DFT results

rhombohedral ordered Zr₀.₇₅Ti₀.₂₅OS (R3) by MPB, on r2SCAN with the gap of HSE06 -> min. pitch of two adjacent waveguides operating at 532 nm 499 nm
tetragonal CuZnFe₂S₄ (I4̄2m), double counting: fixed, bands: r2scan, kelvin: 600 by r2SCAN+DMFT at 600 K with a fixed double counting, paramagnetic, with an assumed rate for phonons -> DMFT resistivity at 600 K 299 micro-ohm cm, DMFT thermopower in the paramagnetic state at 600 K 3 μV K⁻¹
orthorhombic Be₃SeS₂ (Cmc2₁) by HSE -> computed VBM–CBM gap 4.40 eV
orthorhombic Cs₂WO₃(TeO₃) (Pnma), (011)-oriented surface by r²SCAN -> γ_surf 0.23 J/m²
CaBi2O4 (P1) by r²SCAN -> B_0 31 GPa
tetragonal CeCmO₄ (I4₁/amd), temperature: 300 by r²SCAN -> four-phonon contribution to the total scattering rate of heat-carrying phonons at room temperature (BTE, r2SCAN) 3.0 %, MFP below which phonons contribute 50% of κ_lat at room temperature (r²SCAN, BTE) 18.1 nm
monoclinic ordered Cd₀.₅Zn₀.₅P₂ (Pc) by HSEsol, of the electrons alone, at long wavelengths -> birefringence Δn 0.143, refractive index n 2.894
FeF3 (P6322), (10-11) surface by r2SCAN+U -> γ_surf 0.80 J/m²
tetragonal Cr₂SiO₅ (I4₁/amd), compare: mixture by RPBE -> volume calculated with the RPBE functional 11.30 Å^3/atom, ΔE_f (RPBE) -2.119 eV/atom, RPBE max. site moment 2.34 μB
orthorhombic BiMnGaO₅ (Pbam), temperature: 300 by Boltzmann equation in PET-OMat, on a structure that the potential relaxed and DFT didn't -> average fractional linewidth Γ/ω at room temperature from the phonon BTE with an ML potential 2.68 %, off-diagonal share of the lattice thermal conductivity at room temperature in an MLIP-based BTE calculation 17.06 %, relative weight of the four-phonon channel in the scattering of phonons that carry heat, from MLIP-based Boltzmann transport at room temperature 7.5 %, MLIP-BTE mean free path Λ_50 at 50% thermal conductivity accumulation at room temperature 26.0 nm
(Te2S2)(SO3F)2 (P-1) by G0W0@r2SCAN, before the exciton -> one-shot GW bandgap before subtracting the exciton binding energy 3.15 eV
tetragonal ZnSi₇P₂ (P4̄m2), temperature: 300, grain: 20 by r²SCAN -> directionally averaged lattice thermal conductivity κ_l at room temperature for a monoisotopic composition (Peierls–Boltzmann equation, r2SCAN) 37.60 W/m·K, four-phonon contribution to the total scattering rate of heat-carrying phonons at room temperature (BTE, r2SCAN) 5.6 %, MFP below which phonons contribute 50% of κ_lat at room temperature (r²SCAN, BTE) 129.3 nm
orthorhombic Li₃Zr₃Se₄S₂ (Fddd), (001)-oriented surface by r²SCAN -> E_vac − E_F 3.74 eV
B5PS (P63mc) by r²SCAN -> total magnetic moment per atom 0.00 Bohr magnetons per atom
cubic Co₂AlGe (Fm3̄m) by r²SCAN -> volume per atom 11.5 Å^3/atom
Tc5Si3 (P63/mcm), spin-orbit: if heavy by r2SCAN with the coupling to phonons -> r2SCAN electronic specific heat coefficient γ, including any spin-orbit correction 18.45 mJ/(mol K²)
V3(O2)F13 (P21/m), element: O by BSE on r2SCAN -> E_CBM − E_peak for the first O K-edge XANES peak (BSE) 2.0 eV, O K-edge linear dichroism 12.21 Mb
monoclinic Mg₂GaSbN₄ (Pc) by r²SCAN -> volume per atom 12.9 Å^3/atom
monoclinic Tl₂CoMnO₆ (P2₁/c) by r2SCAN+U -> largest local moment 2.78 μB, magnetisation μ_0M 0.63 T, lowest energy among non-FM spin configurations, referenced to FM 10 meV per magnetic atom
monoclinic YScTe₂Se₂ (P2₁) by HSE -> computed smallest direct band-gap energy E_g,dir 1.15 eV
orthorhombic TlCuTiS₃ (Cmcm), (041)-oriented surface by r²SCAN -> γ_surf 0.32 J/m²
orthorhombic AlNOF₄ (Cmcm) by BSE on r2SCAN -> O K-edge linear dichroism 13.78 Mb, E_CBM − E_peak for the first O K-edge XANES peak (BSE) 6.5 eV
orthorhombic LiInSb₄ (F222), temperature: 600, bands: hse06, carriers: electrons, doping: 19 by strained cells' levels (r2SCAN, without spin-orbit coupling) -> electron deformation potential 2.1 eV
BeGeN2 (Pna21), temperature: 300 by r²SCAN -> highest principal lattice thermal conductivity (LTC) at room temperature from an r2SCAN phonon BTE calculation 69.17 W/m·K, directionally averaged lattice thermal conductivity κ_l at room temperature for a monoisotopic composition (Peierls–Boltzmann equation, r2SCAN) 79.79 W/m·K, four-phonon contribution to the total scattering rate of heat-carrying phonons at room temperature (BTE, r2SCAN) 1.0 %, MFP below which phonons contribute 50% of κ_lat at room temperature (r²SCAN, BTE) 300.6 nm, κ_L along a at room temperature (BTE, r2SCAN) 66.04 W/m·K, lattice contribution to the thermal conductivity along b at room temperature (Boltzmann transport, r2SCAN meta-GGA) 69.17 W/m·K
cubic BiO₂ (F4̄3m) by HSE -> computed smallest direct band-gap energy E_g,dir 0.49 eV [experiment: BiO2 (C2/c): optical gap 2.0 eV (at an unstated temperature)]
2H-YCuO₂ (P6₃/mmc), temperature: 300 by r2SCAN+U -> largest principal value of the r2SCAN+U BTE lattice thermal conductivity tensor at room temperature 29.65 W/m·K, r2SCAN+U BTE mean phonon thermal conductivity at room temperature neglecting phonon-isotope scattering 23.56 W/m·K, Γ_4ph/Γ_total of heat-carrying phonons at room temperature (r2SCAN+U, BTE) 10.3 %, phonon mean free path at 50% cumulative lattice thermal conductivity at room temperature (BTE, r2SCAN+U) 181.6 nm, κ_ph,a (300 K, r2SCAN+U BTE) 19.88 W/m·K, b-axis κ_L at room temperature from the phonon BTE with r2SCAN+U 19.88 W/m·K
orthorhombic ordered Hg₀.₅Cd₀.₅AsP (C222) by r2SCAN+rVV10 -> B_0 49 GPa
Li3Mg2CdBi3 (Imm2) by r2SCAN+rVV10 -> density ρ 5.77 g/cm3, decomposition energy (negative if stable) 2 meV atom⁻¹, crystal binding energy relative to isolated atoms 2.40 eV/atom
calcite-type CrBO₃, temperature: 300 by Boltzmann equation in PET-OMat, on a structure that the potential relaxed and DFT didn't (remark: without scattering by spins) -> κ_lat along the b axis at room temperature from the phonon Boltzmann equation with a machine-learned potential 49.40 W/m·K, lattice contribution to the c-axis thermal conductivity at room temperature from Boltzmann transport theory with a machine learning potential (MLP) 48.67 W/m·K
rhombohedral ordered Ta₁.₅Nb₁.₅Sn (R32) by r²SCAN -> volume per atom 18.6 Å^3/atom
rhombohedral SrBeSiO(BO₃)₂ (R3) by r²SCAN -> density ρ 2.81 g/cm3, decomposition energy (negative if stable) 110 meV atom⁻¹, crystal binding energy relative to isolated atoms 6.42 eV/atom
β-Eu₂SiO₄ by r²SCAN -> density ρ 6.80 g/cm3, decomposition energy (negative if stable) -53 meV atom⁻¹, crystal binding energy relative to isolated atoms 6.14 eV/atom [experiment: density 6.67 g/cm³ (monoclinic, single crystal, 293 K)]